rhombohedral Sn2TiSe6 (No. 148) by r²SCAN (remark: doubtful: it includes the strain energy of another functional's geometry) → formation energy from the elements -0.63 eV/atom
monoclinic RbCs5Br6 (No. 10), [100] axis strained by -2.4%, remaining dimensions unchanged by PBE → mean NN distance 3.704 Å, d_min(Br–first shell) 3.660 Å, distance from Br to its farthest first-shell neighbor 4.403 Å
Sb6STe8, 2D sheet, +0.8% equibiaxial in-plane strain by PBEsol → mean NN distance 2.980 Å, geometric thickness (center to center of the outermost atoms) 7.219 Å, d_min(Sb–first shell) 2.929 Å, distance from Sb to its farthest first-shell neighbor 3.124 Å
tetragonal ordered HfGe0.5Si0.5O4 (No. 82) by PBEsol (remark: doubtful) → average electron effective mass 1.21 m_0
tetragonal ordered Ga0.75Al0.25 (No. 139), at p = 8 GPa by PET-OMat-S (machine-learned potential) → lowest q = 0 optical phonon frequency ν_opt (minus sign if imaginary) 95.24 cm⁻¹
cubic RuSrO3 (No. 221) by PBEsol → total magnetic moment per atom 0.33 Bohr magnetons per atom [observed: RuSrO3 (Pnma): net moment = 0.324 μB/atom (roughly, extrapolated to 0 K, by SQUID magnetometry, on a single crystal)]
trigonal ordered In0.25Ga0.25Al0.5P (No. 156) by LDA → calculated band gap E_g 1.06 eV
8H-SiC (P63mc) by optB88-vdW → hole effective mass m_h* harmonically averaged over directions 0.642 m_0 [observed: SiC (6H, P63mc): hole mass = 1 m_e]
Te-I by LDA → lowest q = 0 optical phonon frequency ν_opt (minus sign if imaginary) 81.51 cm⁻¹
alpha-MoNa2O4 by PBEsol (remark: doubtful) → average electron effective mass 4.46 m_0
tetragonal Co2CuMo (No. 123), at the lattice parameters of TaCuCo2 by PBEsol → total magnetic moment per atom 0.00 Bohr magnetons per atom
monoclinic YLiO2, +2.4% biaxial (001) strain at constant perpendicular cell length by PET-OMat-S (machine-learned potential) → E(ε) − E(0) 10.80 meV/atom, average in-plane stress (tensile positive) 5.258 GPa
tetragonal ordered SrHf0.5Ti0.5O3 (No. 83) by r²SCAN → hole effective mass m_h* harmonically averaged over directions 1.271 m_0
Mo6AlSi (Pm-3) by PBE → a-axis length 4.939 Å, theoretical density 8.693 g/cm3, mean NN distance 2.528 Å
rhombohedral ordered IrSi0.25Ge0.75 (No. 146) by PBEsol → lowest q = 0 optical phonon frequency ν_opt (minus sign if imaginary) 89.62 cm⁻¹
MgCdTe2 (P3m1) by PBE (remark: doubtful) → orientationally averaged electronic relative permittivity ε_r,∞ 6.819, direction-averaged n(0) 2.611
tetragonal MoH (No. 131) by LDA → average volume per atom 9.1 A^3/atom
Ca2LuVO6 (P21/c) by PBE+U → formation energy from the elements -3.26 eV/atom
orthorhombic NiPdB (No. 31) by WC → average volume per atom 11.1 A^3/atom
hexagonal Pt2Mn3Mo3 (No. 187) by PBEsol → a-axis length 5.437 Å, lattice parameter c 4.223 Å, theoretical density 12.94 g/cm3, mean NN distance 2.567 Å, d_min(Mo–first shell) 2.566 Å, distance from Mo to its farthest first-shell neighbor 2.867 Å
tetragonal YOCl (No. 129) by r²SCAN → lowest q = 0 optical phonon frequency ν_opt (minus sign if imaginary) 99.24 cm⁻¹, orientationally averaged electronic relative permittivity ε_r,∞ 3.979, direction-averaged n(0) 1.995, double refraction (n_e − n_o) -0.069
beta-Cu2HgI4 (I-42m) by PET-OMAD-S (machine-learned potential) → average volume per atom 31.9 A^3/atom [observed: volume = 32.45 Å³/atom (diffraction)]
CdHgSe2 (P-4m2) by LDA → average volume per atom 27.8 A^3/atom
monoclinic ordered W0.5Mo0.5S1.5Se0.5 (No. 8), +3% biaxial (100) strain at constant perpendicular cell length by GFN1-xTB (tight binding) (remark: doubtful: it relaxed to a cell whose proportions differ from the given one's by over 8%) → calculated minimum direct band gap 0.969 eV
cubic IrSrPb2O6 (No. 225) by SevenNet-l3i5 (machine-learned potential) → formation energy from the elements -1.17 eV/atom
cubic LiPt7 (No. 225) by PBEsol → formation energy from the elements -0.24 eV/atom
hexagonal ordered GaTe0.5Se0.5 (No. 187), +2.4% biaxial (0001) strain at constant perpendicular cell length by PBE+D3(BJ) → mean NN distance 2.533 Å, d_min(Te–first shell) 2.666 Å, distance from Te to its farthest first-shell neighbor 2.666 Å
cubic TiSiO4 (No. 216) by AM05 → formation energy from the elements -2.82 eV/atom
hexagonal ordered Zn0.875Mg0.125 (No. 187) by PET-OMat-S (machine-learned potential) → bulk modulus B_0 65 GPa
orthorhombic ordered Sc0.75In0.25N (No. 65), uniaxial [001] strain of +2% by SevenNet-0 (machine-learned potential) → average volume per atom 11.9 A^3/atom
Ge2Si3 (R3m) by PBE → a-axis length 3.939 Å, lattice parameter c 48.24 Å, theoretical density 3.528 g/cm3, mean NN distance 2.404 Å
hexagonal RuTaC2 (No. 174) by r²SCAN → electronic density of states near the Fermi level (within about 0.4 eV) 0.430 states/eV per atom